DFT results

compound	symmetry	system	experimental value	method	remark	result
Pb5Si3C2	Cm	-	-	GGA-PBE	-	density of states within about 0.2 eV of the Fermi energy 0.373 states/eV per atom
MgNi4Si	P-6m2	-	-	revTPSS	-	density of states within about 0.2 eV of the Fermi energy 0.622 states/eV per atom
PtCo3Fe2	Cmmm	-	-	GGA-PBE	-	density of states within about 0.2 eV of the Fermi energy 0.854 states/eV per atom; spin polarisation in the vicinity of the Fermi level -64.86 %; largest atomic spin magnetic moment 2.805 μB
Cu2LaSi2	I4/mmm	-	-	r²SCAN	-	density of states within about 0.2 eV of the Fermi energy 0.271 states/eV per atom
Ga2Cu4Zr3	P-62m	-	-	GGA-PBE	-	density of states within about 0.2 eV of the Fermi energy 0.549 states/eV per atom
TiWSe2Te2	P-6m2	-	-	LDA	-	density of states within about 0.2 eV of the Fermi energy 0.469 states/eV per atom
Mn2FeNi	P4mm	+4.5% uniaxial strain along [100]	-	GGA-PBEsol	doubtful	density of states within about 0.2 eV of the Fermi energy 1.163 states/eV per atom; mean Fermi speed 2.923 10⁵ m/s; spin polarisation in the vicinity of the Fermi level 15.77 %; largest atomic spin magnetic moment 1.866 μB; strain energy E_s 20.16 meV atom⁻¹; uniaxial tensile stress (negative in compression) 12.84 GPa
ScGe2BiSe5	P3m1	+2% biaxial strain in the (0001) plane	-	r²SCAN	doubtful	density of states within about 0.2 eV of the Fermi energy 0.156 states/eV per atom
InAgTi2	P4mm	+2% uniaxial strain along [100], other dimensions held	-	GGA-PBE	-	density of states within about 0.2 eV of the Fermi energy 0.988 states/eV per atom; mean Fermi speed 2.608 10⁵ m/s
CoPd	Pm	-	CoPd (alloy, Fm-3m): ordered moment = 2 μB (for Co, neutron diffuse scattering)	GGA-PBEsol	-	density of states within about 0.2 eV of the Fermi energy 1.031 states/eV per atom; spin polarisation in the vicinity of the Fermi level -71.04 %; largest atomic spin magnetic moment 1.913 μB
CsCl-type LiPd	Pm-3m	-	-	r²SCAN	-	density of states within about 0.2 eV of the Fermi energy 0.298 states/eV per atom; mean Fermi speed 8.294 10⁵ m/s
Ba2AuSbS4	Pmmm	-	-	PW91	-	density of states within about 0.2 eV of the Fermi energy 0.234 states/eV per atom
HgCl	Fm-3m	-	-	LDA	-	density of states within about 0.2 eV of the Fermi energy 0.576 states/eV per atom; mean Fermi speed 5.999 10⁵ m/s
CoCrBr4	Cmmm	at 2 GPa	-	RPBE	-	density of states within about 0.2 eV of the Fermi energy 0.657 states/eV per atom; spin polarisation in the vicinity of the Fermi level 100 %; largest atomic spin magnetic moment 3.539 μB
V2Se5	I4/mmm	-	-	GGA-PBE	-	density of states within about 0.2 eV of the Fermi energy 0.733 states/eV per atom
Mg2GeZnS4	P4mm	+4.5% shear strain between [100] and [001]	-	r²SCAN	doubtful: the cells may differ in a second way, such as a distortion that only some of them made, so their differences needn't come from the stated change	density of states within about 0.2 eV of the Fermi energy 0.024 states/eV per atom; strain energy E_s 3.265 meV atom⁻¹